First-principles data

Q: What does DFT-PBE give for fluorite-type tin dioxide?
A: The cell volume per atom is 11.3 Å³ per atom.
When SnO2 (P42/mnm) is measured, the volume is 11.91 Å³/atom (diffraction).

Q: What does DFT-PBEsol give for fluorite CdF2 (Fm-3m) (at 5 GPa)?
A: The cell volume per atom is 12.6 Å³ per atom.
As measured, CdF2 (Fm-3m) at ambient pressure has a volume of 13.03 Å³/atom (diffraction).

Task: estimate the DFT-PBE result for TaNb3C4 (Pm-3m).
Answer: cell volume per atom 11.2 Å³ per atom

Q: What does rev-vdW-DF2 give for Li2PdSb (F-43m)?
A: The cell volume per atom is 16.4 Å³ per atom.

Q: What does PET-MAD-S 1.6 (machine-learned potential) give for SrGaGeH (P3m1)?
A: The cell volume per atom is 19.2 Å³ per atom.

Task: estimate the PBE+D3(BJ) result for CdCl2-type cadmium bromide (ε_[11-20] = +3%, uniaxial).
Answer: cell volume per atom 29.4 Å³ per atom

Task: estimate the DFT-PBE result for α-lithium antimonide.
Answer: cell volume per atom 20.1 Å³ per atom
Measurements on it find a volume of 19.88 Å³/atom (diffraction).

Task: estimate the PET-OMAD-S (machine-learned potential) result for β-AgI (P63mc).
Answer: cell volume per atom 33.8 Å³ per atom
Experimentally, it has a volume of 34.03 Å³/atom (diffraction).